Calculated properties

In [I4/mmm, No. 139], ε = +2.4% along [100], all other strain components zero
functional: DFT (PBEsol)
calculated band gap: 0.00 eV
measured: unstrained In (I4/mmm): band gap 0 eV (a metal, no gap)

matlockite-type BaFCl [P4/nmm, No. 129]
functional: PBE0@PBE
calculated band gap: 7.61 eV

beta-PbF2
functional: HSE06@PBE
calculated band gap: 5.69 eV
measured: band gap 5.0 eV (CaF2 type, approximate)

c-BP, biaxially strained by -1.2% in the (001) plane
functional: GW (G0W0 from PBE)
calculated band gap: 1.76 eV
measured: unstrained BP (zincblende, F-43m): band gap 2.1 eV (300 K)

BaMg2P2 [P-3m1]
functional: DFT (PBEsol)
calculated band gap: 1.05 eV

KF [Fm-3m, No. 225], biaxially strained by +1% in the (001) plane
functional: GW (G0W0 from LDA)
calculated band gap: 10.08 eV
measured: unstrained KF (rock salt, Fm-3m): band gap 10.8 eV (mostly low-temperature values)

GaIn2N3 [I-4m2, No. 119]
functional: DFT (PBE)
calculated band gap: 0.00 eV

GaInN2 [P3m1, No. 156], biaxially strained by -2% in the (0001) plane
functional: DFT-LDA
calculated band gap: 0.46 eV
measured: In0.5Ga0.5N (alloy, wurtzite, P63mc): band gap 1.75 eV (film, 295 K, optical absorption)